First-principles data

At the HSE06@PBE level, ordered Ga0.5Al0.5Sb0.25As0.75 (Fmm2, #42) (shear strain of +1.8% between the [001] and [010] directions) shows a calculated band-gap energy of 1.20 eV.
At the DFT (PBE) level, ordered SnGe0.5Si1.5N4 (Pm, #6) (-1% biaxial strain parallel to (001)) shows a calculated band-gap energy of 2.16 eV.
According to PBE0@PBE, SrIn2SbP (P63mc, #186) (uniaxial [0001] strain of +1.5%) (remark: doubtful: the step to a band edge, which was taken from another method's bands, may not hold here) has a calculated band-gap energy of 0.52 eV.
According to GW (G0W0@LDA), cubic trilithium antimonide (cell parameters taken from Li3Bi) has a calculated band-gap energy of 1.30 eV. When unstrained Li3Sb (β, Fm-3m) is measured, the band gap is 1.25 eV.
At the HSEsol level, zinc-blende indium mononitride shows a calculated band-gap energy of 0.48 eV. Experimentally, InN (F-43m) has a band gap of 0.61 eV (zincblende, direct).
At the HSE06@PBE level, Lu2Si2O7 (lutetium disilicate) (C2/m, #12) (+2% biaxial strain parallel to (001)) shows a calculated band-gap energy of 6.34 eV. As measured, unstrained Lu2Si2O7 (C2/m) has an optical gap of 7.15 eV (10 K, exciton peak in synchrotron VUV luminescence excitation).
At the HSEsol level, vacancy-ordered double perovskite Cs2SnBr6 (Fm-3m) shows a calculated band-gap energy of 2.44 eV.
According to HSE06@PBE, LuSeF (R-3m, #166) (cell parameters taken from LuSF) has a calculated band-gap energy of 2.54 eV.
According to vdW-DF-cx, Na2TaNbO6 (R-3) has a calculated band-gap energy of 2.21 eV.
At the r²SCAN+D3(BJ) level, brucite (MgH2O2) (shear strain of +4.5% between the [0001] and [1-100] directions) shows a calculated band-gap energy of 5.30 eV.
At the DFT (PBE) level, Ni6SbTe2 (I4mm) (+2.25% shear strain between [001] and [100]) shows a calculated band-gap energy of 0.00 eV.
At the HSE06@PBE level, AgAl5Se8 (F-43m, #216) shows a calculated band-gap energy of 1.35 eV.
At the r2SCAN meta-GGA level, TiO2 (titanium(IV) oxide) (Pnma, #62) (shear strain of +1.5% between the [100] and [010] directions) shows a calculated band-gap energy of 3.55 eV. Measurements on unstrained TiO2 (anatase, I41/amd) find a band gap of 3.2 eV (bulk).
According to PBE0@PBE, Y8O8STe3 (P4/mmm, #123) has a calculated band-gap energy of 2.65 eV.
According to DFT (PBE), HfNi6Al (P4/mmm, #123) has a calculated band-gap energy of 0.00 eV.
According to HSE06 hybrid DFT, ordered Ga0.5In0.5P0.5Sb0.5 (R3m, #160) has a calculated band-gap energy of 0.76 eV.
At the DFT (PBEsol) level, elpasolite Rb2KBiF6 shows a calculated band-gap energy of 4.73 eV.
According to DFT (PBEsol), ordered Mg0.25Cd0.5Zn0.25S (P3m1, #156) (uniaxial [11-20] strain of -3.6%) has a calculated band-gap energy of 1.40 eV.
According to WC, Ca2ZrTiO6 (I4/m) has a calculated band-gap energy of 2.83 eV.
According to PBE+D2, Na2CaNI (P4/mmm, #123) has a calculated band-gap energy of 0.00 eV.
At the HSE06@PBE level, BaSeO4 (F-43m) shows a calculated band-gap energy of 5.23 eV.
At the DFT (PBE) level, Ba2Sb (I4/mmm, #139) (shear strain of +3.6% between the [110] and [001] directions) shows a calculated band-gap energy of 0.00 eV.
At the GW (G0W0@PBEsol) level, rock-salt LiCl (Fm-3m) (+4.5% biaxial strain in the (110) plane, other dimensions held) shows a calculated band-gap energy of 8.38 eV. Experimentally, unstrained LiCl (NaCl structure, Fm-3m) has a band gap of 9.5 eV (approximate value).
According to HSE06 hybrid DFT, WS3 (tungsten(VI) sulfide) (Cmce, #64) has a calculated band-gap energy of 1.52 eV.
At the HSE06 hybrid DFT level, ordered PbZr0.5Ti0.5O3 (I4/m, #87) shows a calculated band-gap energy of 3.45 eV.
According to HSE06@PBE, ordered ZnSe0.75Te0.25 (Cm, #8) (uniaxial [010] strain of +3%) has a calculated band-gap energy of 1.69 eV.
According to r²SCAN+D3(BJ), Ga6Te2Se3S (Cm, #8) has a calculated band-gap energy of 1.21 eV.
According to DFT-LDA, ordered SrZr0.5Ti0.5O3 (Fm-3m, #225) has a calculated band-gap energy of 2.34 eV.
According to DFT (PBE), C15 YFe2 (Fd-3m) (-1.5% biaxial strain in the (111) plane) has a calculated band-gap energy of 0.00 eV.
According to SCAN, Ta2NbW2C5 (R-3m, #166) has a calculated band-gap energy of 0.00 eV.
According to r2SCAN meta-GGA, ZrMoN2 (P-6m2, #187) (-2% biaxial strain parallel to (10-10)) has a calculated band-gap energy of 0.00 eV.
At the HSE06@PBE level, antipolar orthorhombic hafnium(IV) oxide shows a calculated band-gap energy of 5.85 eV. Experiment gives HfO2 (amorphous) a band gap of 5.7 eV (electron energy loss spectroscopy).